Simulation summary

r2SCAN+rVV10 run on In2Sc2YN5 in #65 (remark: doubtful: it includes the strain energy of another functional's geometry) finished: heat of formation = -1.3 eV/atom
PBEsol run on SnAg in #194 (remark: doubtful) finished: ⟨v_F⟩ = 10.99 10⁵ m/s
PET-OMat-S (machine-learned potential) run on Cu3Co in #139 finished: shear modulus (VRH average) = 55.19 GPa, isotropic Young's modulus in the Voigt–Reuss–Hill (VRH) scheme = 147.5 GPa, elastic constant C11 = 193.7 GPa, elastic constant C12 = 128.4 GPa, elastic constant C13 = 133.0 GPa, elastic constant C33 = 179.2 GPa
PBE run on NbHfSiGe in #47 finished: cell volume per atom = 17 Å3/atom
PBE+D3(BJ) run on GaInSe2 in #186 finished: cell volume per atom = 27 Å3/atom
PBE+U run on Pb3Fe2O8 in #5 finished: magnetic moment per atom = 0.7 μ_B/atom
PBEsol run on PtKCsF6 in #216, ε_[111] = +2%, uniaxial finished: cell volume per atom = 18 Å3/atom
WC run on monoclinic Ag2CO3, ε_[010] = -1.6%, uniaxial finished: cell volume per atom = 12 Å3/atom; vs measured: unstrained Ag2CO3 (P21/m): volume = 12.57 Å³/atom (diffraction)
Stillinger-Weber (force field) run on Zn2CdS3 in #156, ε_[1-100] = -3.6%, uniaxial finished: cell volume per atom = 21 Å3/atom
PBEsol run on ZnCdSi2O6 in #146 finished: theoretical min. direct gap = 3.166 eV
r2SCAN run on Ca4AsBiO in #107 finished: frequency of the lowest Γ-point optical mode (negative values denote imaginary frequencies) = 76.29 cm^-1
PBEsol run on KTiOTe in Pmm2, +2% biaxial strain in the (010) plane finished: mean density of states in a window of roughly ±0.2 eV centred on E_F = 0.578 states/eV per atom, ⟨v_F⟩ = 1.734 10⁵ m/s, spin polarization P close to the Fermi level = 85.07 %, maximum atom-resolved spin moment = 0.767 Bohr magnetons